## trigonal Ga5InAs5Sb (P3m1), neutral antisite Sb on the Ga sublattice (site 5 of 5), supercell of 36 atoms
revTPSS results
remark: doubtful
net spin moment of the cell: 0.255 μB
largest spin moment on one atom: 0.029 μB

## In2O3 (P3121), (0001) surface, 9.8 Å film
PBE results
ionization energy: 6.9 eV
observed: In2O3 (Ia-3): ionisation energy = 8.15 eV

## monoclinic Ga2TeSe (Cm), free-standing 2D crystal, 2 monolayers
HSE06@PBE results
remark: doubtful
ionization energy: 5.6 eV

## cadmium chloride (CdCl2), Br incorporated on the Cl sublattice in a sheet, sublattice concentration 1/24
TPSS results
electron affinity: 3.8 eV

## TaWCN (Pmm2)
PBEsol results
lattice constant a: 2.850 Å
lattice constant b: 2.919 Å
lattice constant c: 10.09 Å

## monoclinic Al4N3F3 (C2), (100) face, 12.3 Å slab
HSE06@PBE results
ionization energy: 5.7 eV

## rock-salt RbCl (Fm-3m), (001) surface, 6.7 Å film
MS2 results
calculated band gap: 5.3 eV
observed: bulk RbCl (rocksalt, Fm-3m): band gap = 8.2 eV (80 K, direct, Γ15(3/2)-Γ1 interband threshold, optical absorption)

## rhombohedral hafnium zirconium nitride (Hf3Zr2N5) (R-3m)
MACE-MPA-0 (machine-learned potential) results
shear modulus (Hill average): 127.5 GPa
Young's modulus (Hill average): 330.0 GPa
elastic constant C11: 430.4 GPa
elastic constant C12: 175.6 GPa
elastic constant C13: 197.1 GPa
elastic constant C33: 405.0 GPa

## In2GaAlP4 (P3m1), (11-20) surface, 6.1 Å film
PET-OMat-S (machine-learned potential) results
surface energy: 0.6 J/m2

## monoclinic sodium beryllium oxide (Na2Be2O3) (P2_1/c), (001) face, 12.3 Å slab
HSE06@PBE results
calculated band gap: 4.6 eV

## monoclinic Ti2BC (P2_1/m)
r²SCAN+rVV10 results
volume: 10 Å³/atom

## tetragonal SnF2
PBEsol results
volume: 18 Å³/atom
observed: SnF2 (P212121): volume = 18.11 Å³/atom (diffraction)

## tetragonal zinc indium selenide (ZnIn2Se4) (I-4), neutral antisite In on the Zn sublattice, in-plane strain: -1% biaxial, plane: (001), cell size: 35 atoms, μi = μi(pure element)
MACE-MPA-0 (machine-learned potential) results
formation energy: 0.3 eV

## HfTi2N3 (P-3m1), (10-10) surface, 7.9 Å film
PBEsol results
mean distance to the nearest neighbour: 2.018 Å
distance between the film's outermost nuclei: 6.754 Å
shortest distance between two atoms: 1.942 Å

## C, substitutional Li impurity in a sheet, 2.08% Li substitution
r²SCAN+rVV10 results
remark: doubtful
work function: 4.4 eV

## trigonal titanium tin selenide (TiSn3Se8) (P-3m1), Sb incorporated on the Sn sublattice (site 2 of 2), sublattice concentration 1/9
MACE-MPA-0+D3(BJ) (machine-learned potential) results
substitution energy: 0.6 eV

## monoclinic GaInPSb (Cm)
PBEsol results
volume: 27 Å³/atom

## monoclinic Rb2B2SeS5 (P2_1)
LDA results
mean electron effective mass: 1.40 m_e

## Sb2Te3 (Pnma)
MACE-MPA-0+D3(BJ) (machine-learned potential) results
lowest optical phonon at the zone centre (negative if imaginary): 10.76 cm⁻¹

## In4Se3S (P3m1), neutral S-on-Se antisite (site 1 of 3), 32-atom cell, from the pure elements
PBE+D3(BJ) results
formation energy: -0.3 eV

## paraelectric CsH2PO4, Ge incorporated on the P sublattice, sublattice concentration 1/4
SevenNet-0 (machine-learned potential) results
substitution energy: 3.8 eV

## monoclinic hafnium zirconium niobium nitride (HfZrNbN3) (C2), Sc incorporated on the Zr sublattice, sublattice concentration 1/5
PET-MAD-S 1.6 (machine-learned potential) results
substitution energy: -1.1 eV

## β-Ga2O3 (C2/m), (110) face, 12.0 Å slab
PBE results
surface energy: 1.3 J/m2

## orthorhombic lead tin sulfide (PbSnS2) (Amm2), (010) face, 10.3 Å slab
r2SCAN results
mean distance to the nearest neighbour: 2.585 Å
distance between the film's outermost nuclei: 8.201 Å
shortest distance between two atoms: 2.417 Å

## monoclinic magnesium zinc oxide (Mg4Zn3O7) (C2/m)
PBE results
remark: without LO-TO splitting
highest zone-center phonon frequency: 544 cm-1

## geikielite (TiMgO3) (R-3)
PBE results
lattice constant a: 5.096 Å
lattice constant c: 14.03 Å
density: 3.793 g/cm³
mean distance to the nearest neighbour: 1.911 Å
shortest distance between two atoms: 1.871 Å
observed: a = 5.054, c = 13.898 Å (ilmenite, ceramic, hexagonal setting, X-ray diffraction), density = 3.896 g/cm³ (geikielite, rhombohedral, X-ray)

## Hg2ZnSeTe2 (Imm2), (100) surface, 6.6 Å film
PBEsol results
ionization energy: 5.0 eV

## Ti-Al compound TiAl2, (001)-oriented film, roughly 12 angstroms thick
LDA results
density of states within about 0.2 eV of the Fermi level: 0.466 states/eV per atom

## B2 RuSi
r2SCAN results
remark: doubtful
density of states within about 0.4 eV of the Fermi level: 0.127 states/eV per atom

## hexagonal Co-Ag compound CoAg (P-6m2), (11-20) face, 5.3 Å slab
MACE-MPA-0 (machine-learned potential) results
surface energy: 0.9 J/m2

## rutile-type CaBr2, (001) face, 4.4 Å slab
MACE-MPA-0 (machine-learned potential) results
surface energy: 0.2 J/m2

## trigonal Ge5Si2C (P3m1), (11-20) face, 3.8 Å slab
LDA results
ionization energy: 5.0 eV